DFT results

PtNiSi$_{2}$ [Pmn2$_{1}$], under biaxial strain of +1.6% in the (100) plane by r2SCAN -> density of states within about 0.2 eV of the Fermi level 0.298 states/eV per atom
Ge2C [Imm2] by PBEsol -> density of states within about 0.2 eV of the Fermi level 0.062 states/eV per atom
GeBi$_{3}$SbTe$_{7}$ [P3m1], under biaxial strain of +1.2% in the (0001) plane by r2SCAN+rVV10 -> strain normal to the (0001) plane -1.363 %
Ba$_{5}$P$_{4}$ [Pnma], under uniaxial strain of +0.8% in the [001] direction by CHGNet 0.3.0+D3(BJ) (machine-learned potential) (remark: doubtful) -> volume 32 Å³/atom; vs measured: unstrained Ba5P4 (Pnma): volume = 32.10 Å³/atom (diffraction)
wurtzite aluminium antimonide, under biaxial strain of -1.5% in the (0001) plane by MACE-MPA-0+D3(BJ) (machine-learned potential) -> energy relative to the unstrained cell 4.701 meV/atom, mean in-plane stress, positive in tension -1.765 GPa
Ba$_{3}$WS$_{6}$ [Fm$\bar{3}$m] by PW91 (remark: doubtful: it includes the strain energy of another functional's geometry) -> energy of formation -1.3 eV/atom
PtSiCSn [P3m1], under biaxial strain of +1.5% in the (0001) plane by rev-vdW-DF2 -> volume 17 Å³/atom
thallium gallium ditelluride, free-standing 2D crystal, uniaxially strained in-plane by +0.75%, normal to a shortest lattice vector by revPBE -> calculated band gap 0.7 eV
ordered AlSe$_{0.5}$S$_{0.5}$ [P$\bar{6}$m2] by GW (G0W0 from PBE) -> calculated band gap 2.2 eV
ScCu$_{2}$GaO$_{4}$ [P312] by PBEsol -> density 5.418 g/cm³, mean distance to the nearest neighbour 1.883 Å, lattice constant a 5.342 Å, lattice constant c 11.38 Å
MoAl$_{5}$ [P6$_{3}$22], under uniaxial strain of -1% in the [0001] direction by PBEsol -> density of states within about 0.4 eV of the Fermi level 0.199 states/eV per atom, energy relative to the unstrained cell 1.222 meV/atom, uniaxial stress, positive in tension -2.647 GPa
MgZn2O3 [Cm], -1% uniaxial strain along [010] by rigid-ion Morse (force field) -> volume 12 Å³/atom
In3Ga3Al2N8 [Cm], +3% biaxial strain in the (100) plane, other dimensions held by PBE -> mean distance to the nearest neighbour 2.009 Å, shortest distance from N to its first shell of neighbours 1.892 Å, longest distance from N to its first shell of neighbours 2.232 Å
anti-Ruddlesden-Popper Sr$_{4}$Sb$_{2}$O by MACE-MPA-0 (machine-learned potential) -> volume 31 Å³/atom
PbTiCSe [P3m1] by PBE (remark: doubtful: it includes the strain energy of another functional's geometry) -> energy of formation 0.0 eV/atom
ordered Sc$_{0.75}$In$_{0.125}$Al$_{0.125}$N [P$\bar{4}$2m] by PET-OMAD-S (machine-learned potential) -> shear modulus (Hill average) 47.28 GPa, Young's modulus (Hill average) 128.0 GPa, elastic constant C11 186.2 GPa, elastic constant C12 123.5 GPa, elastic constant C13 127.6 GPa, elastic constant C33 181.8 GPa